crystal & space group & case & measured & method & remark & result \\
\hline
RuGaF6 & R-3 & neutral fluorine-site vacancy (V_F), cell size N_atoms = 32 & - & HSE06 hybrid DFT & - & theoretical gap between filled and empty levels 1.373 eV; net spin moment of the cell 5 μB; largest spin moment on one atom 1.401 μB \\
monazite-type BiPO4 & P21/c & arsenic substitutional on phosphorus (As_P), 1 out of 4 & undoped BiPO4 (P21/c): band gap 4.49 eV (powder, diffuse reflectance) & GGA-PBEsol & - & theoretical widest gap near the Fermi level 3.469 eV; theoretical gap between filled and empty levels 3.469 eV \\
Ta2VO6 & P42/mnm & Pt substituting for Ta, 1 in 8 & - & r2SCAN meta-GGA & not the ground state & substitution energy 7.12 eV \\
Pd9Cu2Bi & P4/mmm & neutral bismuth-on-copper antisite (Bi_Cu), cell size N_atoms = 24 & - & rev-vdW-DF2 & - & density of states within about 0.4 eV of the Fermi level 0.797 states/eV per atom \\